formula & space group & system & functional & result & lab value \\
\hline
orthorhombic EuGaSn & No. 63 & - & PBE+U & lattice parameter along the a axis 4.628 Å; b 7.979 Å; c lattice constant 18.25 Å & - \\
hexagonal LaRu3Si2 & No. 191 & P6/mmm starting geometry & PBEsol & lattice parameter along the a axis 5.607 Å; c lattice constant 3.609 Å; D_calc 8.419 g/cm3; nearest-neighbor distance averaged over all atoms 2.560 Å; shortest Ru–X distance (X any atom) 2.424 Å & a = 5.676, c = 3.558 Å (powder XRD at room temperature) \\
rhombohedral MgZnO2 & No. 166 & -2.4% (0001) biaxial strain & PBE & lattice parameter along the a axis 2.969 Å; c lattice constant 15.02 Å; D_calc 5.289 g/cm3; nearest-neighbor distance averaged over all atoms 2.109 Å; minimum first-shell coordination distance d_min of O 2.095 Å; longest O–neighbour distance in the first coordination sphere 2.151 Å & - \\
InCu3O2 & P2 & +2.4% biaxial strain in the (001) plane & PBE & lattice parameter along the a axis 4.800 Å; b 4.490 Å; c lattice constant 9.255 Å; D_calc 5.745 g/cm3; nearest-neighbor distance averaged over all atoms 1.949 Å; minimum first-shell coordination distance d_min of O 1.844 Å & - \\
monoclinic Ge2SiN4 & No. 11 & +1.5% (001) biaxial strain & PBEsol & lattice parameter along the a axis 7.997 Å; b 3.067 Å; c lattice constant 7.872 Å; D_calc 4.567 g/cm3; nearest-neighbor distance averaged over all atoms 1.786 Å; minimum first-shell coordination distance d_min of N 1.732 Å & - \\
rhombohedral InGaSeTe & No. 160 & - & PBE+D3(BJ) & lattice parameter along the a axis 4.059 Å; c lattice constant 24.85 Å; D_calc 5.494 g/cm3; nearest-neighbor distance averaged over all atoms 2.646 Å; minimum first-shell coordination distance d_min of Se 2.670 Å; longest Se–neighbour distance in the first coordination sphere 2.670 Å & - \\
rhombohedral W3Mo3Co7 & No. 160 & +3% [0001] uniaxial strain & PBEsol & lattice parameter along the a axis 4.656 Å; c lattice constant 26.04 Å; D_calc 12.76 g/cm3; nearest-neighbor distance averaged over all atoms 2.475 Å; minimum first-shell coordination distance d_min of Mo 2.673 Å; longest Mo–neighbour distance in the first coordination sphere 3.007 Å & - \\
hexagonal AlB7P8 & No. 187 & at a pressure of 3 GPa & PBE+D3(BJ) & lattice parameter along the a axis 6.553 Å; c lattice constant 6.402 Å; D_calc 2.444 g/cm3; nearest-neighbor distance averaged over all atoms 1.871 Å; minimum first-shell coordination distance d_min of B 1.806 Å; longest B–neighbour distance in the first coordination sphere 1.892 Å & - \\
rhombohedral MgCdGeSiO6 & No. 146 & -1.5% (0001) biaxial strain & r²SCAN & lattice parameter along the a axis 4.875 Å; c lattice constant 14.37 Å; D_calc 5.616 g/cm3; nearest-neighbor distance averaged over all atoms 1.859 Å; minimum first-shell coordination distance d_min of Mg 2.026 Å; longest Mg–neighbour distance in the first coordination sphere 2.217 Å & - \\
hexagonal Ta5MoN6 & No. 187 & -1.2% (0001) biaxial strain & r²SCAN & lattice parameter along the a axis 2.901 Å; c lattice constant 17.31 Å; D_calc 14.28 g/cm3; nearest-neighbor distance averaged over all atoms 2.208 Å; minimum first-shell coordination distance d_min of Mo 2.194 Å; longest Mo–neighbour distance in the first coordination sphere 2.194 Å & - \\
orthorhombic CoNi3Si8 & No. 65 & +0.5% (001) biaxial strain & PBEsol & lattice parameter along the a axis 7.608 Å; b 10.75 Å; c lattice constant 3.777 Å; D_calc 4.942 g/cm3; nearest-neighbor distance averaged over all atoms 2.308 Å; minimum first-shell coordination distance d_min of Ni 2.320 Å & - \\
monoclinic InGaAlN3 & No. 9 & - & PBEsol & lattice parameter along the a axis 9.824 Å; b 5.658 Å; c lattice constant 5.273 Å; D_calc 5.747 g/cm3; nearest-neighbor distance averaged over all atoms 1.944 Å; lattice parameter β (conventional cell) 90.09 deg & - \\